DFT results

TaNbMoNi (space group F-43m) was studied in r2SCAN meta-GGA, where its e-ph coupling constant equals 0.993 and its average distance an electron travels between collisions at 300 K equals 1.971 nm.
Within r2SCAN meta-GGA, CaAg2GaS4 (space group I-42m) is found to have a calculated density of 4.508 g cm⁻³, a mean NN distance of 2.421 Å, a lattice parameter a of 6.862 Å, a unit cell dimension c of 7.099 Å and a ⟨d<sub>NN</sub>⟩ (Ca site, 8-fold coordination) of 3.084 Å.
AgNi<sub>5</sub>Sn<sub>2</sub> (space group Amm2) was studied in GGA-PBEsol, where its formation enthalpy equals -0.11 eV per atom.
In experiments on CaF6Ti (R-3m), the volume is 16.99 Å³/atom (diffraction). CaF<sub>6</sub>Ti (space group Fm-3m) was studied in GGA-PBEsol, where its atomic volume equals 17.4 A^3/atom.